Calculations on Ca<sub>4</sub>MgCdSb<sub>4</sub> (Cm) with r2SCAN with spin-orbit coupling yield a spin splitting at the top of the valence band with the r2SCAN meta-GGA of 13 meV, a r2SCAN Rashba coefficient α<sub>R</sub> at the valence band maximum of 0.44 eV Å, a fraction of the valence-band-edge spin texture along a single axis (r2SCAN) of 88 %, an overall proportion of VBM spin polarization along one axis from r2SCAN of 81 % and a r²SCAN spin-splitting energy ΔE at the CBM of 0.000 meV.
Calculations on zinc tetrafluoroberyllate (ZnBeF<sub>4</sub>) (I4<sub>1</sub>/a) with HSE06 yield a calculated E<sub>gap</sub> of 7.96 eV.
With PBE, we obtain for ScFeB<sub>4</sub> (Cmmm) (non-spin-polarized) a G of 196 GPa and a Young's modulus E of 459 GPa.
Calculations on Cs<sub>5</sub>NaAs<sub>2</sub> (R-3m) with r2SCAN+rVV10 yield a net magnetic moment μ of 0.00 μB per atom.
With r2SCAN, we obtain for YbIn<sub>2</sub>S<sub>4</sub> (Cccm) an E<sub>form</sub> of -1.19 eV/atom.
Calculations on VRuP<sub>2</sub> (P-3m1) with r2SCAN yield a bulk modulus K of 121 GPa.
Calculations on Ta<sub>5</sub>Os<sub>4</sub> (C2/m) with PBE yield a density ρ of 18.60 g/cm³, a formation energy ΔE<sub>cp</sub> relative to the most competing phases of 83 meV/atom, a cohesive energy (E<sub>coh</sub>) of 8.47 eV/atom and a total DOS at the Fermi energy of 0.59 per eV per atom.
With derived from a Pourbaix diagram (r2SCAN+U, with tabulated energies of ions and oxides), we obtain for BiMnTeO6 (C2) a maximum aqueous decomposition free energy per manganese atom between 1.23 and 1.8 V at pH 0 of 1.18 eV.